Computed values

Crystal, Space group, Case, experiment, Theory, Remark, Result
Co3H2LiNi4, "P-3m1, trigonal", "double counting: fixed, bands: r2scan, kelvin: 600", -, "r2SCAN+DMFT at 600 K with a fixed double counting, paramagnetic", -, gap in the paramagnetic DMFT spectral function 0.0 eV; maximum persistent local magnetic moment along one axis in the paramagnetic state (DMFT) 0.81 Bohr magnetons; largest instantaneous local magnetic moment along one axis from DMFT 1.60 Bohr magnetons
Cu2O4Ru, "P4_1, tetragonal", -, -, DFT-r2SCAN, -, crystallographic density D_x 6.45 g/cm3; decomposition energy (negative if stable) 94 meV per atom; cohesive energy per atom 4.49 eV/atom
CrIPo, "P2_1/m, monoclinic", -, -, r2SCAN+rVV10, -, G 14 GPa; modulus of elasticity in tension 35 GPa
Ba2ZrPoO6, Fm-3m, (210) surface, -, DFT-r2SCAN, -, surface formation energy 0.97 J/m2
MnO5PbZr, "C2/m, monoclinic", -, -, r2SCAN+U+rVV10, the magnetic order is undecided, largest atomic magnetic moment 2.66 Bohr magnetons; saturation magnetization 0.33 T; E(lowest non-FM order) − E(FM) 0.0 meV per magnetic atom
C2Ga2Ge2O12, "C2, monoclinic", -, -, r2SCAN+rVV10, -, crystallographic density D_x 3.54 g/cm3; decomposition energy (negative if stable) 191 meV per atom; cohesive energy per atom 5.05 eV/atom
WB2O5, P21/c, -, -, DFT-HSE06, -, calculated direct band gap 1.79 eV; calculated E_g^SOC 1.66 eV
AgOSbTh, "P4/nmm, tetragonal", (102) surface plane, -, DFT-r2SCAN, -, vacuum work function 3.31 eV
HgLiPb2, "P4mm, tetragonal", -, -, DFT-r2SCAN, -, net spin moment 0.00 μB/atom
Ti2MnNiGe2, Pmn21, "double counting: fixed, bands: pbesol, kelvin: 600", -, PBEsol+DMFT at 600 K with a fixed double counting, -, share of the density of states projected onto magnetic ions at the poorer gap edge in dynamical mean-field theory (0 if there is no gap or a wide band sets it) 0.00 %
wurtzite ClLi, -, (10-10) surface plane, -, DFT-r2SCAN, -, surface formation energy 0.25 J/m2
rock-salt BaSe, -, -, "density = 5.02 g/cm³ (B1), cohesive energy = 800 kJ/mol (heats of formation)", DFT-r2SCAN, -, crystallographic density D_x 4.89 g/cm3; decomposition energy (negative if stable) -338 meV per atom; cohesive energy per atom 4.67 eV/atom
BiO4Tl, "I4_1md, tetragonal", -, -, DFT-r2SCAN, -, calculated bandgap energy 0.00 eV
Al2CoMn, "P4/mmm, tetragonal", -, -, DFT-r2SCAN, -, B_0 129 GPa
B4Fe, "Pnnm, orthorhombic", -, "band gap = 0 eV (a metal, no gap)", "r2SCAN+DMFT at 600 K with a fixed double counting, paramagnetic", -, gap in the paramagnetic DMFT spectral function 0.0 eV; ratio of the DMFT effective mass to the band mass 1.20; largest instantaneous local magnetic moment along one axis from DMFT 1.57 Bohr magnetons; maximum persistent local magnetic moment along one axis in the paramagnetic state (DMFT) 0.10 Bohr magnetons
CdInSnMoO6, R3, -, -, r2SCAN+U, -, calculated direct band gap 1.15 eV
GeMnS3, "I-42d, tetragonal", -, -, r2SCAN+rVV10, -, crystallographic density D_x 3.33 g/cm3; decomposition energy (negative if stable) 25 meV per atom; cohesive energy per atom 4.02 eV/atom
Se2Te, "Ama2, orthorhombic", -, -, r2SCAN+rVV10, -, B_0 13 GPa
HfO3V, "Pnma, orthorhombic", -, -, r2SCAN+U, the magnetic order is undecided, largest atomic magnetic moment 2.25 Bohr magnetons; saturation magnetization 0.60 T; E(lowest non-FM order) − E(FM) -0.1 meV per magnetic atom
Fe2S4Zn, "Pc, monoclinic", -, -, DFT-r2SCAN, -, mean atomic volume 20.9 Å^3/atom
KFeO2, Fdd2, (100) surface, -, DFT-r2SCAN, -, surface formation energy 0.68 J/m2
RePdP2, Pmn21, -, -, r2SCAN+rVV10, -, crystallographic density D_x 10.19 g/cm3; decomposition energy (negative if stable) 145 meV per atom; cohesive energy per atom 5.21 eV/atom; density of states at the Fermi level 0.38 per eV per atom
LiCoTe, F-43m, -, -, DFT-r2SCAN, -, net spin moment 0.67 μB/atom
BaF5Ru, "P2_12_12_1, orthorhombic", -, -, DFT-r2SCAN, -, ΔE_f -2.92 eV/atom
Sc3CHS2, "R3m, rhombohedral", -, -, r2SCAN+rVV10, -, ΔE_f -1.58 eV/atom
S5Sc2Ta, "P-1, triclinic", -, -, r2SCAN+rVV10, -, crystallographic density D_x 4.26 g/cm3; decomposition energy (negative if stable) 34 meV per atom; cohesive energy per atom 5.82 eV/atom
Nb2Mn, I4/mcm, -, -, DFT-r2SCAN, -, mean atomic volume 16.4 Å^3/atom
Cl6PtW, "R-3, rhombohedral", -, -, r2SCAN+rVV10, -, mean atomic volume 23.3 Å^3/atom
GaLaMg2O5, "P-1, triclinic", -, -, DFT-r2SCAN, -, mean atomic volume 11.9 Å^3/atom
TaVSbTe6, P21/m, -, -, r2SCAN+rVV10, -, net spin moment 0.00 μB/atom
AlCo4GaU4, "P2/m, monoclinic", -, -, DFT-r2SCAN, -, volume expansion upon H insertion 7.3 %; average binding energy E_b of H inserted into the lattice voids 0.09 eV; hydrogen atoms accommodated per host formula unit 2; energy above competing phases after full H insertion 79 meV per atom; ΔV per inserted H atom 5.7 Å^3
Co7Ge2, "C2/m, monoclinic", -, -, DFT-r2SCAN, -, net spin moment 1.33 μB/atom